Calculated properties

GGA-PBEsol run on Al2S2Se in I41md finished: lowest q = 0 optical phonon frequency ν_opt (minus sign if imaginary) = 58.43 cm^-1, average high-frequency dielectric constant = 4.910, directionally averaged lattice thermal conductivity κL at 300 K = 3.631 W/m·K, κ_lat ⊥ c at 300 K = 3.604 W/m·K, phonon thermal conductivity along the c-axis at 300 K = 3.683 W/m·K, lattice thermal conductivity (κxx + κyy + κzz)/3 at 300 K with one isotope per element = 3.669 W/m·K
TASK run on HfSi3C4 in #115 (remark: doubtful) finished: hole effective mass (harmonic mean over directions) = 0.669 m_0
GGA-PBEsol run on yttrium scandium aluminum nitride (Y2Sc2AlN5) in #160, -1% axial strain in the [1-100] direction finished: elastic strain energy = 1.109 meV atom⁻¹, σ (uniaxial, tension positive) = -3.032 GPa
r2SCAN+rVV10 run on Ti-Ru compound TiRu in #65 finished: formation energy from the elements = -0.4 eV atom⁻¹ [expt.: TiRu (Pm-3m): formation enthalpy -154 kJ/mol, or -0.798 eV per atom (by calorimetry)]
WC run on Cd2GeTe4 in I-4 finished: average volume per atom = 32 Å³/atom
LDA run on BaSiClF5 in #107 (remark: doubtful: the cell and its end members may not have kept one structure) finished: E_mix (ref. BaSiF6 and BaSiCl6, both Fm-3m) = -10.73 meV atom⁻¹
r²SCAN run on RbPbSbBr6 in #149 (remark: doubtful) finished: hole effective mass (harmonic mean over directions) = 3.107 m_0
r²SCAN run on cesium scandium telluride (CsScTe2) in #40 finished: Debye temperature derived from elastic moduli = 81.74 K
GGA-PBEsol run on strontium magnesium sulfide (Sr2MgS3) in #164 finished: Debye temperature derived from elastic moduli = 358.8 K
r2SCAN+SOC run on Rb2PbBrI3 in #71 finished: average volume per atom = 49 Å³/atom
PBEsol+SOC run on yttrium molybdenum boride (YMo2B6) in #191, at the lattice parameters of YNb2B6 finished: density of states within about 0.2 eV of the Fermi energy = 0.514 states/eV per atom
HSE run on Co-Pd-Ag-In compound CoPdAg2In in #156, +2.4% (0001) biaxial strain (remark: without LO-TO splitting) finished: highest-frequency Γ mode without LO–TO splitting = 189 cm^-1
GGA-PBEsol run on CdHg3Bi4As4 in P3m1 finished: isotropic aggregate VS = 1.287 km/s, Debye temperature derived from elastic moduli = 144.7 K
GAM run on IrSiS in #14 finished: hole effective mass (harmonic mean over directions) = 0.359 m_0
GGA-PBEsol run on Ba5RaAs3I3 in #8 finished: incompressibility = 26 GPa
TPSS run on TaNiGa in F-43m (remark: doubtful: the gap is so narrow that the bands may be inverted) finished: electron band mass = 0.18 m_0